{"formula": "copper indium telluride", "sg": "I-42d", "xc": "r2SCAN+rVV10", "longitudinal sound speed cl [km s⁻¹]": 3.66, "shear sound velocity [km s⁻¹]": 1.89, "TD [K]": 201, "experiment": "longitudinal speed of sound 3.516 km/s (polycrystal, 295 K, ultrasonic pulse-echo), transverse speed of sound 1.85 km/s (at room temperature, by ultrasonic pulse-echo, on a polycrystal), Debye temperature 195 K (calorimetric, specific heat)"}
{"formula": "ε-iron monosilicide", "xc": "OFR2", "elastic stiffness coefficient c33 [GPa]": 430, "elastic stiffness coefficient c44 [GPa]": 170, "elastic stiffness coefficient c66 [GPa]": 170, "experiment": "C44 139.2 GPa (single crystal, 6.5 K, ultrasonic pulse-echo)"}
{"formula": "L12 FePt3", "sg": "Pm-3m", "xc": "PBE+D3", "atomic volume [Å3/atom]": 14.4, "experiment": "volume 14.42 Å³/atom (diffraction)"}
{"formula": "URu2Si2", "sg": "I4/mmm", "xc": "LAK", "enthalpy of formation [eV per atom]": -0.90}
{"formula": "calcium metaniobate", "sg": "Pbcn", "xc": "B3LYP", "lattice constant a [angstrom]": 15.071, "lattice constant b [angstrom]": 5.935, "c lattice constant [angstrom]": 5.237, "experiment": "a = 14.986, b = 5.748, c = 5.225 Å (powder, X-ray diffraction, on the paper's own axes)"}
{"formula": "ZnB12O14(OH)10", "sg": "P2_1/c", "xc": "LAK", "enthalpy of formation [eV per atom]": -2.05}
{"formula": "lanthanum oxytelluride", "sg": "I4/mmm", "xc": "r2SCAN, corrected for spin-orbit coupling", "enthalpy of formation [eV per atom]": -3.30}
{"formula": "In(OH)3", "sg": "R-3", "case": "on the r2SCAN structure", "xc": "G0W0 from HSE06", "calculated smallest valence-to-conduction band separation at the same k-point [eV]": 6.28, "experiment": "In(OH)3 (Im-3): band gap 5.17 eV"}
{"formula": "sillenite-type Bi12GeO20", "xc": "vdW-DF-cx", "calculated smallest valence-to-conduction band separation at the same k-point [eV]": 2.71}
{"formula": "iron orthosilicate olivine", "xc": "rVV10", "atomic volume [Å3/atom]": 11.0, "experiment": "volume 10.78 Å³/atom (296 K, diffraction)"}
{"formula": "thallium chloride", "sg": "Pm-3m", "case": "geometry optimized at the r²SCAN+rVV10 level", "xc": "LC-ωPBE", "calculated smallest valence-to-conduction band separation at the same k-point [eV]": 7.09, "experiment": "smallest direct gap 3.42 eV"}
{"formula": "Ba2Cu3O4Cl2", "sg": "I4/mmm", "xc": "r2SCAN+rVV10", "enthalpy of formation [eV per atom]": -1.81}
{"formula": "MgAl2O4 spinel", "sg": "Fd-3m", "xc": "vdW-DF3-opt2", "atomic volume [Å3/atom]": 9.6, "experiment": "volume 9.45 Å³/atom (diffraction)"}
{"formula": "YNiC2", "sg": "Amm2", "xc": "r2SCAN+rVV10", "atomic volume [Å3/atom]": 12.0}
{"formula": "bismuth selenoiodide", "sg": "Pnma", "xc": "DFT-PBE", "remark": "it relaxed far from the starting structure", "atomic volume [Å3/atom]": 37.9, "experiment": "volume 32.34 Å³/atom (293 K, diffraction)"}
{"formula": "tungsten tetraboride", "sg": "P6_3/mmc", "xc": "PET-OMat, Reuss's bound at 300 K, on a structure that the potential relaxed and DFT didn't", "bulk modulus B [GPa]": 262, "experiment": "WB4 (hexagonal hP10, P63/mmc): bulk modulus 262.5 GPa (single crystal, 295 K, single-crystal X-ray diffraction under pressure to 54 GPa)"}